DFT results

PBE+U run on Fe2O6PbTi [R3], ε_biax = +1% in the (0001) plane finished: maximum spin magnetic moment on a single atom = 4.117 Bohr magnetons
DFT-PBEsol run on LiNaS [P63/mmc] finished: harmonic mean of the directional hole effective masses = 0.682 m0, Hill shear modulus = 22.85 GPa, Young's modulus E in the Hill approximation = 55.85 GPa, elastic constant C11 = 85.36 GPa, elastic constant C12 = 30.14 GPa, elastic constant C13 = 20.40 GPa
PET-OMat-S (machine-learned potential) run on Ga2InO6Sc [R3], ε_biax = -2% in the (0001) plane finished: volume = 11.1 Å³/atom
rev-vdW-DF2 run on C5Ge3Nb4Pb4 [P3m1] finished: ρ = 7.744 g/cc, mean nearest-neighbour (NN) spacing = 2.330 angstrom, length of lattice vector a = 3.628 angstrom, lattice parameter c = 27.82 angstrom, average of the 4 shortest interatomic distances from the Nb site = 2.326 angstrom
DFT-PBEsol run on half-Heusler HfNiSi finished: volume = 15.6 Å³/atom
DFT (r2SCAN) run on FePd [R-3m], in the NiFe lattice finished: magnetization M = 1.55 μB per atom; vs measured: unstrained FePd (disordered fcc, Fm-3m): saturation moment per atom = 1.5 μB (298 K, atomically disordered)
SevenNet-0 (machine-learned potential) run on Co2Fe2Ni [R3m], (0001)-plane biaxial strain: -4.5%, cell clamped out of plane finished: strain energy = -38.20 meV/atom, direction-averaged in-plane stress σ_ip (positive for tension) = 0.604 GPa
DFT-PBE run on Pb2S6ScTa [C2/m] finished: shortest S–neighbor distance in the first coordination shell = 2.428 angstrom, longest S–neighbour distance in the first coordination sphere = 2.576 angstrom
EAM (force field) run on AgNi [P4/mmm], uniaxial strain ε = +2.4% along [001] finished: strain energy = 1.386 meV/atom, σ (uniaxial, tension positive) = 1.348 GPa
HSE06@PBE run on Ba2HfZrO6 [P4/mmm] finished: calculated minimum vertical band gap = 5.351 eV
DFT-PBEsol run on delta-NbNi3 finished: volume = 11.9 Å³/atom; vs measured: volume = 12.32 Å³/atom (diffraction)
SCAN run on Hg4S3Se [P3m1] finished: volume = 26.6 Å³/atom
DFT-PBEsol run on Al3InP4 [P-43m], +0.5% biaxial strain in the (001) plane finished: volume = 21.7 Å³/atom
DFT-PBEsol run on Al2NP [Cm], on the lattice of Ga2NP finished: calculated minimum vertical band gap = 0.381 eV
DFT-PBEsol run on MoN2Ti [P-6m2], ε_biax = +1% in the (0001) plane finished: DOS near E_F (about ±0.2 eV) = 0.366 states/eV per atom, average v_F = 2.030 10⁵ m/s, strain energy = 4.472 meV/atom, direction-averaged in-plane stress σ_ip (positive for tension) = 7.326 GPa
MACE-MPA-0 (machine-learned potential) run on Pb2HfZrO6 [Fm-3m] finished: volume = 14.6 Å³/atom
DFT-PBE run on HNi2 [R-3m], spin-restricted finished: ΔE relative to the ferromagnetic (FM) start = 2.77 meV per Ni atom
DFT-PBEsol run on Na2AgMnF6 [Fm-3m] finished: DOS near E_F (about ±0.2 eV) = 0.183 states/eV per atom, spin polarization near the Fermi level = 100 %, maximum spin magnetic moment on a single atom = 3.766 Bohr magnetons
DFT (r2SCAN) run on Ge2MgO5Zr [P3m1], ε_biax = +1.5% in the (0001) plane (remark: doubtful) finished: effective mass of electrons = 0.69 m0
DFT (r2SCAN) run on HgPbSTe [P3m1] (remark: without LO-TO splitting) finished: ω_max(Γ) = 186 cm⁻¹
MACE-MPA-0 (machine-learned potential) run on BiNaO3 [R3c], in the NaNbO3 lattice (remark: without LO-TO splitting) finished: ω_max(Γ) = 717 cm⁻¹
DFT-PBE run on Fe4Ge7V4 [I4/mmm] finished: length of lattice vector a = 12.87 angstrom, lattice parameter c = 4.931 angstrom
DFT-PBEsol run on S10Ta3V [Amm2] finished: volume = 27.1 Å³/atom
MACE-MPA-0 (machine-learned potential) run on GeHfN8Si4 [I-4] finished: formation energy = -0.88 eV atom⁻¹
DFT (r2SCAN) run on GaN2Sc [P3m1] finished: effective mass of electrons = 0.23 m0
HSE03 run on InN3Sc2 [Immm] finished: calculated VBM–CBM gap = 2.03 eV
MS2 run on Na6S2O8FCl [Fm-3m] (remark: doubtful) finished: harmonic mean of the directional hole effective masses = 5.545 m0
LDA (VWN) run on HgI4Zn [P-4m2], ε_biax = +2.4% in the (001) plane finished: calculated minimum vertical band gap = 1.265 eV
DFT (LDA) run on As4KRbRe4 [C2/m], ε_biax = +0.5% in the (010) plane finished: length of lattice vector a = 15.17 angstrom, lattice parameter b = 3.940 angstrom, lattice parameter c = 7.325 angstrom, ρ = 9.069 g/cc, mean nearest-neighbour (NN) spacing = 2.658 angstrom, shortest Re–neighbor distance in the first coordination shell = 2.473 angstrom
DFT-PBE run on HfO6Sr2Zr [P4/mcc] finished: effective mass of electrons = 0.67 m0
DFT (r2SCAN) run on GeSn [I-4m2], at 6 gigapascals finished: DOS near E_F (about ±0.2 eV) = 0.371 states/eV per atom, average v_F = 13.55 10⁵ m/s
DFT-PBEsol run on NaInGeF6 [F-43m] (remark: doubtful) finished: effective mass of electrons = 0.99 m0